Calculated properties

With rev-vdW-DF2, we obtain for PdCrO2 delafossite an a-axis lattice constant of 2.894 Å and a c lattice constant of 18.328 Å. In the lab, PdCrO2 (R-3m) shows a = 2.923, c = 18.093 Å (delafossite, 300 K, hexagonal setting, synchrotron X-ray powder diffraction). Calculations on sphene (CaTiSiO5) (C2/c, monoclinic) with BLYP yield a computed Eg (direct) of 2.97 eV. Calculations on monoclinic Pb2NbO2(SeO3)2Cl (P2_1, monoclinic) with r²SCAN+rVV10, corrected for spin-orbit coupling yield an enthalpy of formation of -1.56 eV/atom. Calculations on orthorhombic CsSCN (Pnma, orthorhombic) with MS2 yield a V/N of 27.0 Å^3/atom. When it is measured, the volume is 26.31 Å³/atom (diffraction). Calculations on chalcopyrite ZnSiAs2 with B3LYP yield a V/N of 22.6 Å^3/atom. With DFT-PBEsol, we obtain for normal spinel MgAl2O4 a P-wave velocity of 9.50 km s⁻¹, a transverse speed of sound of 5.25 km s⁻¹ and a θD of 810 K. Experimentally, MgAl2O4 (Fd-3m) has a longitudinal speed of sound of 9.95 km/s (spinel, mean value for mineral), a transverse speed of sound of 5540 m/s (spinel, polycrystal) and a Debye temperature of 863 K (spinel, single crystal, 298 K, from elastic constants, Hill average from single-crystal elastic constants, ultrasonic pulse). With MS2, we obtain for MnP-type NiSi (Pnma, orthorhombic) a K0 of 181 GPa. When it is measured, the bulk modulus is 165 GPa (powder, 300 K, synchrotron X-ray diffraction in a diamond anvil cell). Calculations on hauerite (MnS2) (Pa-3) with rev-vdW-DF2 yield an enthalpy of formation of -0.59 eV/atom. As measured, it has a formation enthalpy of -223.8 kJ/mol (hauserite, 298.15 K).